Q: What does r2SCAN+U give for Mn2Na2Si2O7 [P21/c]?
A: The net moment is 0.00 μB/atom.

Task: estimate the r2SCAN meta-GGA result for IrNiCaGe2 [I-4m2].
Answer: net moment 0.10 μB/atom

Q: What does r2SCAN meta-GGA give for Sn2Ni2Gd [P4/nmm]?
A: The net moment is 0.00 μB/atom.

Q: What does r2SCAN meta-GGA give for CeFeSi-type TiGdGe?
A: The net moment is 0.00 μB/atom.
In the lab, TiGdGe (I4/mmm) shows a saturation moment per atom of 2.333 μB (polycrystal, 10 K, saturation magnetisation).

Task: estimate the r2SCAN meta-GGA result for Co3Pt [P4/mmm].
Answer: net moment 1.54 μB/atom

Task: estimate the r2SCAN+U result for RbCaUBr6 [P-31c].
Answer: net moment 0.33 μB/atom

Task: estimate the r2SCAN+rVV10 result for AlCu2Ba2 [R-3m].
Answer: net moment 0.07 μB/atom

Task: estimate the r2SCAN meta-GGA result for IrCoMn2 [I-4m2].
Answer: net moment 0.51 μB/atom

Q: What does r2SCAN+U give for Mn2Zn3Si4O14 [C2/c]?
A: The net moment is 0.35 μB/atom.

Task: estimate the r2SCAN+U result for Pd3NiRb2F12 [C2].
Answer: net moment 0.00 μB/atom

Q: What does r2SCAN+U+rVV10 give for NiH2P2O6·6H2O [P21/c]?
A: The net moment is 0.07 μB/atom.

Task: estimate the r2SCAN meta-GGA result for WCuO4 [P21/c].
Answer: net moment 0.00 μB/atom

Task: estimate the r2SCAN meta-GGA result for CoCr [Cm].
Answer: net moment 1.20 μB/atom

Task: estimate the r2SCAN meta-GGA result for Mg5Y2Ca [I4/mmm].
Answer: net moment 0.00 μB/atom

Task: estimate the r2SCAN meta-GGA result for Mn5CoS8 [F-43m].
Answer: net moment 0.57 μB/atom

Task: estimate the r2SCAN meta-GGA result for Ni8LaCa3 [R3m].
Answer: net moment 0.06 μB/atom

Task: estimate the r2SCAN meta-GGA result for AuNpP2O8 [P-1].
Answer: net moment 0.17 μB/atom

Q: What does r2SCAN+U+rVV10 give for Mn2RbCs2Br7 [I4/mmm]?
A: The net moment is 0.00 μB/atom.

Q: What does r2SCAN+U+rVV10 give for VGaCs2Br6 [Fm-3m]?
A: The net moment is 0.00 μB/atom.

Q: What does r2SCAN meta-GGA give for ZnNb4Ti4 [I4/mmm]?
A: The net moment is 0.00 μB/atom.

Task: estimate the r2SCAN+U+rVV10 result for CuNa3K3Br8 [C2/m].
Answer: net moment 0.00 μB/atom

Q: What does r2SCAN+rVV10 give for Rb5O2Cl2 [C2/m]?
A: The net moment is 0.00 μB/atom.

Q: What does r2SCAN meta-GGA give for Mn2AgSe4 [P2/m]?
A: The net moment is 1.00 μB/atom.

Q: What does r2SCAN meta-GGA give for CoTeSe [P213]?
A: The net moment is 0.33 μB/atom.

Task: estimate the r2SCAN meta-GGA result for BaSrHfNbO6 [F-43m].
Answer: net moment 0.00 μB/atom

Q: What does r2SCAN+U+rVV10 give for Co2PuBr8 [C2/m]?
A: The net moment is 0.00 μB/atom.

Task: estimate the r2SCAN meta-GGA result for Nb2V [I4/mmm].
Answer: net moment 0.00 μB/atom

Q: What does r2SCAN+rVV10 give for Ba3UTe7 [Imm2]?
A: The net moment is 0.18 μB/atom.

Q: What does r2SCAN+U give for MoGaCa2O6 [P21/c]?
A: The net moment is 0.10 μB/atom.

Q: What does r2SCAN meta-GGA give for florenskyite (FeTiP)?
A: The net moment is 0.00 μB/atom.

Task: estimate the r2SCAN+U+rVV10 result for CrGdCl6 [C2].
Answer: net moment 0.50 μB/atom

Q: What does r2SCAN meta-GGA give for CrMo2Ge [P42/mmc]?
A: The net moment is 0.00 μB/atom.